Fe3Ir [No. 123] / WC / net magnetization 2.2 μ_B/atom
BaCaMg4Bi4 [No. 67] / HSE06 hybrid DFT / mean atomic volume 31 Å³/atom
MnCo2Al3 [No. 123] / DFT (PBEsol) / density 6.026 g/cm3 / mean nearest-neighbor separation 2.458 angstrom / lattice parameter a 2.817 angstrom / cell length c 8.810 angstrom / mean bond length between the Co site and its 8 nearest neighbours 2.443 angstrom
CdPb3Se4 [No. 121] / optB88-vdW / lowest zone-center optical phonon frequency (negative if imaginary) 12.51 cm-1
Ag3SbO4 [No. 15] / r2SCAN meta-GGA (remark: doubtful: two programs disagree under PBEsol) / heat of formation -0.7 eV/atom
gallium tantalate [No. 65] / TASK / calculated Eg^dir 3.254 eV
SrNiYTaO6 [No. 216] / HSE06 hybrid DFT / calculated band gap 3.6 eV
MgNi4Ga3 [R-3m] / vdW-DF-cx (remark: doubtful: it includes the strain energy of another functional's geometry) / heat of formation -0.4 eV/atom
PbCu3Te2Se2 [No. 42] / DFT (PBEsol) / K0 60 GPa
RuNi2AgCu4 [No. 166] / DFT (PBEsol) / heat of formation 0.2 eV/atom
Sc3In2N5 [No. 71] / DFT (PBEsol) (remark: doubtful) / mean high-frequency relative permittivity 9.892 / orientationally averaged refractive index in the long-wavelength limit 3.145
Sc2PtAl4Pb2 [No. 139] / OFR2 / electronic DOS in a window of about ±0.2 eV centered on the Fermi energy 0.384 states/eV per atom
Sc4RhAu2Ga [No. 166], under 6 GPa / DFT (PBEsol) / electronic DOS in a window of about ±0.2 eV centered on the Fermi energy 0.640 states/eV per atom
BaRuO4 [I41/amd], on the lattice of CaRuO4 / HSE06 hybrid DFT / calculated band gap 2.3 eV
Ag9Cu [C2/m], at 4 GPa / GFN1-xTB (tight binding) / mean atomic volume 18 Å³/atom
tetragonal stannous oxide, -2.4% [110] uniaxial strain / rVV10 / mean atomic volume 19 Å³/atom [observed: unstrained SnO (P4/nmm): volume 18.13 Å³/atom (296 K, diffraction)]
TiSTe [No. 156] / r2SCAN+D3(BJ) / mean atomic volume 23 Å³/atom
Zr3TeSeS4, nanosheet / rSCAN (remark: doubtful) / CBM effective mass 0.50 m0
PbPd6Bi [No. 65], ordered Cmmm structure / vdW-DF2 (remark: doubtful: it includes the strain energy of another functional's geometry) / configurational energy (P4/mmm ordering taken as zero) 0.135 meV atom⁻¹
ZnSnBi2 [Pmmn] / r2SCAN meta-GGA / d_max from Zn to its first coordination shell 3.413 angstrom
TiNbMo14 [No. 65], -1.5% [001] uniaxial strain / r2SCAN meta-GGA / mean atomic volume 16 Å³/atom
Sc5Ge3 [No. 193], (0001) plane strained biaxially by +1.5% / r2SCAN+SOC / E(ε) − E(0) 6.740 meV atom⁻¹ / mean biaxial stress (tension positive) 3.461 GPa
Hg2Zn3Te5 [No. 119], (001) plane strained biaxially by -1.5% / SevenNet-l3i5 (machine-learned potential) / mean atomic volume 32 Å³/atom
Co4N [Pm-3m], +1.5% biaxial strain in the (001) plane / r2SCAN meta-GGA / net magnetization 1.4 μ_B/atom